Simulation summary

Pd2Au2Sn (space group I4/mmm); HSE06; N(E) within ~0.2 eV of E_F: 0.290 states/eV per atom
zirconium(IV) sulfide (ZrS2) (space group #227); r2SCAN; ρ: 3.601 g/cm3; average nearest-neighbor distance: 2.572 Å; a: 10.47 Å; average Zr-site bond length (6 nearest neighbors): 2.572 Å; vs measured: ZrS2 (P-3m1): density 3.81 g/cm³
NbFr2SeI5 (space group #107); PET-MAD-S 1.6 (machine-learned potential); formation energy per atom: -1.30 eV atom⁻¹
GaKSe2 (space group #15); r2SCAN (remark: doubtful); electron effective mass m*: 0.97 m_0
In2AlBaGe (space group #44); r2SCAN; formation energy per atom: -0.36 eV atom⁻¹
SiGe (space group #44), under an applied pressure of 1.5 GPa; r2SCAN; calculated smallest direct gap: 0.523 eV
mercuric cyanamide (HgCN2) (space group #14), -3% equibiaxial strain in (010); r2SCAN+rVV10; a: 5.322 Å; lattice parameter b: 7.167 Å; unit-cell edge length c: 6.522 Å; ρ: 6.900 g/cm3; average nearest-neighbor distance: 1.438 Å; shortest C–X distance (X in the first shell): 1.189 Å; vs measured: HgCN2 (P21/c): a = 5.552 Å (diffraction by Liu et al., on the paper's own axes)
NiTe2 (space group Pnnm); PBEsol; min. optical phonon freq. at Γ (imag. as negative): 62.24 cm^-1
GaCsTe2 (space group #15); HSE06 (remark: doubtful: it includes the strain energy of another functional's geometry); formation energy per atom: -0.85 eV atom⁻¹
Hg3Cd3Se5Te (space group #156), -0.5% equibiaxial strain in (10-10); Stillinger-Weber (force field); min. optical phonon freq. at Γ (imag. as negative): 24.86 cm^-1
Zn3CrZr2 (space group #166); MACE-MPA-0 (machine-learned potential); second-order elastic constant C44: 58.09 GPa; highest Gamma-point phonon wavenumber of the calculated cell: 240.6 cm^-1; ν_H: 0.301; longitudinal wave velocity of the polycrystalline aggregate: 4.573 km/s; transverse wave speed c_T in a polycrystalline solid: 2.440 km/s; elastic Debye temperature θ_D: 318.3 K
In2B2P3Sb (space group #160); PET-OMAD-S (machine-learned potential); Voigt–Reuss–Hill shear modulus: 38.56 GPa; E_VRH: 99.84 GPa; second-order elastic constant C11: 123.6 GPa; second-order elastic constant C12: 49.97 GPa; second-order elastic constant C13: 49.79 GPa; second-order elastic constant C33: 198.5 GPa
ε-indium(II) selenide (space group #187); HSE06+D3(BJ); calculated smallest direct gap: 1.165 eV; vs measured: band gap 1.31 eV (4 K, near-band-edge photoluminescence peak)
CaLiP (space group #129); r2SCAN (remark: doubtful); hole effective mass (harmonic mean over directions): 0.435 m_0
MoNbTaSi6 (space group #3); PBEsol; room-temperature resistivity: 43.2 uOhm cm
CoScC2 (space group #38), in the unit cell of YCoC2; optB88-vdW; N(E) within ~0.2 eV of E_F: 0.460 states/eV per atom; mean Fermi speed: 2.430 10⁵ m/s
Pd3O8 (space group #148); PBEsol; min. optical phonon freq. at Γ (imag. as negative): 132.0 cm^-1
AlGeS2 (space group #166); AM05; N(E) within ~0.2 eV of E_F: 0.208 states/eV per atom; mean Fermi speed: 7.101 10⁵ m/s
vanadium digermanide (VGe2) (space group #180); r2SCAN; N(E) within ~0.2 eV of E_F: 0.577 states/eV per atom
Si2SeS3 (space group #5); r2SCAN; calculated bandgap: 3.26 eV
WMoGeSi3 (space group Cm); r2SCAN; room-temperature resistivity: 14.4 uOhm cm
GeSSe (space group #14); BEEF-vdW; atomic volume: 30.4 Å³/atom
Al4CuIr3 (space group #123), in the unit cell of Co3CuAl4; HSE06; min. optical phonon freq. at Γ (imag. as negative): 95.06 cm^-1
CdEu4Ba (space group #123), in the unit cell of BaEu4Y; r2SCAN (remark: doubtful: it relaxed to a cell whose proportions differ from the given one's by over 8%); total magnetic moment per atom: 5.12 Bohr magnetons per atom
AgTiZr (space group #123), in the unit cell of ZrTiCu; r2SCAN; ρ_0 × λ (∥ c): 22.30 10⁻¹⁶ Ω m²
NiB4 (space group #166); SG4 (remark: without LO-TO splitting); highest optical phonon frequency at Γ: 960 cm^-1
Ga3AlAs4 (space group Pmm2); BEEF-vdW; atomic volume: 24.0 Å³/atom
tiemannite (mercuric selenide), -2% equibiaxial strain in (111); PBEsol (remark: without LO-TO splitting); highest optical phonon frequency at Γ: 132 cm^-1; vs measured: unstrained HgSe (F-43m): highest zone-centre phonon 133 cm⁻¹ (90 K, Raman scattering)
LiK3O2 (space group #72); HSE06 (remark: without LO-TO splitting); highest optical phonon frequency at Γ: 612 cm^-1
HfLaSr2O6 (space group #12); PBEsol; transverse wave speed c_T in a polycrystalline solid: 2.502 km/s; elastic Debye temperature θ_D: 336.4 K
SnPbBa2Se3S (space group #6); HSE06; calculated smallest direct gap: 1.975 eV; Voigt–Reuss–Hill shear modulus: 14.81 GPa; E_VRH: 38.35 GPa; ν_H: 0.294; longitudinal wave velocity of the polycrystalline aggregate: 3.015 km/s; transverse wave speed c_T in a polycrystalline solid: 1.627 km/s
WV5N3 (space group P3m1); MACE-MPA-0 (machine-learned potential); atomic volume: 10.7 Å³/atom